compound, symmetry, case, theory, remark, result, observed
rhombohedral NaLiGeTeO6, R3, "(0001) biaxial strain, ε = +2%", HSE06, -, computed bandgap energy 4.74 eV, -
trigonal Fe2Si, P-3m1, -, HSE06, -, density of states within about 0.2 eV of the Fermi energy 0.334 states/eV per atom; spin polarisation of the electronic states near the Fermi level -22.76 %; highest spin moment of any atom 2.974 μ_B, -
trigonal ZrTaNb, P3m1, "(0001) biaxial strain, ε = -3.6%", PBEsol, doubtful: two programs disagree under PBEsol, real refractive index (589 nm) 2.467, -
TlMgSbBr6, P-31c, -, r²SCAN, doubtful, average electron effective mass 0.76 m0, -
montroydite (HgO), Pnma, -2.4% strain applied along the [010] axis, rev-vdW-DF2, -, "directionally averaged hole effective mass (harmonic mean) 1.261 m0; median of the energy distribution of optical transitions 4.886 eV; energy difference ΔE with respect to the unstrained lattice 1.564 meV per atom; uniaxial stress (+ tensile, − compressive) -1.082 GPa", -
triclinic Ni12AlAgCu2, P-1, "(010) biaxial strain, ε = +3%", MACE-MPA-0 (machine-learned potential), -, mean atomic volume 11.8 Å³ per atom, -
hexagonal MoRuCo, P6_3/mmc, +0.75% strain applied along the [1-100] axis, r²SCAN, -, "density of states within about 0.2 eV of the Fermi energy 0.596 states/eV per atom; energy difference ΔE with respect to the unstrained lattice 0.852 meV per atom; uniaxial stress (+ tensile, − compressive) 3.034 GPa", -
trigonal Pd4CuIn5, P3m1, -, PBEsol, -, mean atomic volume 18.1 Å³ per atom, -
Ta4VWMn2, P4/mmm, +3% biaxial strain in the (001) plane, PBEsol, -, mean atomic volume 15.5 Å³ per atom, -
SrAg3, R-3m, -, LDA, doubtful: it includes the strain energy of another functional's geometry, ΔH_f -0.14 eV atom⁻¹, -
Mg3PtPd8, R-3m, -, HSE06, -, density of states within about 0.4 eV of the Fermi energy 0.485 states/eV per atom, -
monoclinic Sn3Se4Te2, Cm, at 4.5 gigapascals, rev-vdW-DF2, -, mean atomic volume 25.1 Å³ per atom, -
monoclinic SbAs3S4Te2, Cm, -, PET-MAD-S 1.6 (machine-learned potential), -, ΔH_f -0.04 eV atom⁻¹, -
orthorhombic VB4, Immm, cell parameters taken from NbB4, HSE06, -, density of states within about 0.2 eV of the Fermi energy 0.289 states/eV per atom, -
monoclinic Sc8MnCu2, C2/m, -, PBEsol, -, density of states within about 0.4 eV of the Fermi energy 1.074 states/eV per atom, -
orthorhombic SiI3At, Pmn2_1, -, rev-vdW-DF2, -, average electron effective mass 1.34 m0, -
Nb5Si3, I4/mcm, -, HSE06, -, mean atomic volume 15.9 Å³ per atom, volume = 15.91 Å³/atom (diffraction)
hexagonal TaWN2, P-6m2, "(0001) biaxial strain, ε = -1.2%", r²SCAN, without LO-TO splitting, top zone-centre optical mode 554 cm^-1, -
orthorhombic VFeRhPt, Pmmm, at 6 gigapascals, PBEsol, doubtful, orbital moment of the most magnetic element 0.055 μ_B, -
MgBe3S3Se, Pmm2, on the lattice of CdBe3S3Se, HSE06, -, computed E_g (direct) 3.852 eV, -
orthorhombic SnBr2, Pnma, -, rev-vdW-DF2, -, average electron effective mass 0.53 m0, -
monoclinic SiH4, C2/c, at 4 gigapascals, HSE06+BSE, -, exciton binding energy (lowest direct state) 0.762 eV; lowest dipole-allowed exciton energy 6.142 eV; absorption edge at α = 10 μm⁻¹ 6.012 eV; reflectance at 589 nm 11.01 %; real refractive index (589 nm) 1.993, -
orthorhombic MnTe5, Cmmm, -, HSE06, not the ground state; doubtful: it includes the strain energy of another functional's geometry, ΔH_f -0.13 eV atom⁻¹, -
rhombohedral MnFeCoNi, R3m, -, MEAM (force field), -, elastic stiffness constant C44 57.78 GPa; ν_VRH 0.337; polycrystalline longitudinal sound velocity 5.711 km/s; aggregate shear-wave velocity V_S 2.833 km/s; elastic Debye temperature θ_D 419.2 K, MnFeCoNi (Fm-3m): Poisson's ratio = 0.22 (polycrystal)